Computed values

When cubic KTaO$_{3}$ (-1.2% biaxial strain in the (001) plane) is calculated with PET-OMAD-S (machine-learned potential), the cell volume per atom is 12.4 A^3/atom. Experimentally, unstrained KTaO3 (Pm-3m) has a volume of 12.69 Å³/atom (298 K, diffraction).
When LiF (+1% uniaxial strain along [001]) is calculated with PET-MAD-S 1.6 (machine-learned potential), the cell volume per atom is 8.1 A^3/atom. Experimentally, unstrained LiF (Fm-3m) has a volume of 8.17 Å³/atom (diffraction).
When Ta (Im$\bar{3}$m, cubic) (+0.75% biaxial strain in the (001) plane) is calculated with PET-MAD-S 1.6 (machine-learned potential), the cell volume per atom is 18.2 A^3/atom. In the lab, unstrained Ta (Im-3m) shows a volume of 18.06 Å³/atom (diffraction).
We ran PET-OMat-S (machine-learned potential) on Zr$_{2}$CN (R$\bar{3}$m, rhombohedral) and found that its cell volume per atom is 12.6 A^3/atom.
We ran DFT-LDA on L12 Ni$_{3}$Ge (Pm$\bar{3}$m, cubic) and found that its cell volume per atom is 10.6 A^3/atom.
We ran DFT (PBEsol) on LaPd$_{2}$Ga$_{2}$ (I4/mmm, tetragonal) and found that its cell volume per atom is 19.2 A^3/atom.
When alpha-Ti (P63/mmc) (at 6 GPa) is calculated with PET-MAD-S 1.6 (machine-learned potential), the cell volume per atom is 16.4 A^3/atom. In experiments on Ti (P63/mmc) at ambient pressure, the volume is 17.66 Å³/atom (diffraction).
We ran DFT (PBEsol) on Li4SeS (P4/mmm) and found that its cell volume per atom is 16.3 A^3/atom.
When TlYS$_{2}$ (R$\bar{3}$m, rhombohedral) is calculated with DFT (PBEsol), the cell volume per atom is 25.0 A^3/atom.
We ran PBE+D3(BJ) on ZnO (F-43m) (+1.2% uniaxial strain along [110]) and found that its cell volume per atom is 12.2 A^3/atom. In experiments on unstrained ZnO (P63mc), the volume is 11.90 Å³/atom (293 K, diffraction).
When CdHgS$_{2}$ (P$\bar{4}$m2, tetragonal) is calculated with DFT (PBEsol), the cell volume per atom is 25.2 A^3/atom.
When wurtzite ZnS (at 16 GPa) is calculated with Stillinger-Weber (force field), the cell volume per atom is 18.0 A^3/atom. When ZnS (P63mc) at ambient pressure is measured, the volume is 19.81 Å³/atom (diffraction).
When PbMg$_{2}$N$_{2}$ (P$\bar{3}$m1, trigonal) is calculated with DFT (PBEsol), the cell volume per atom is 14.4 A^3/atom.
When tetragonal CsO$_{2}$ (I4/mmm, tetragonal) is calculated with DFT (PBEsol), the cell volume per atom is 22.2 A^3/atom. In the lab, it shows a volume of 24.55 Å³/atom (diffraction).
When gamma-TiAl (P4/mmm, tetragonal) (+1% uniaxial strain along [110]) is calculated with MEAM (force field), the cell volume per atom is 16.6 A^3/atom.
We ran DFT (PBEsol) on TlYSe$_{2}$ (I4/mcm, tetragonal) and found that its cell volume per atom is 27.6 A^3/atom.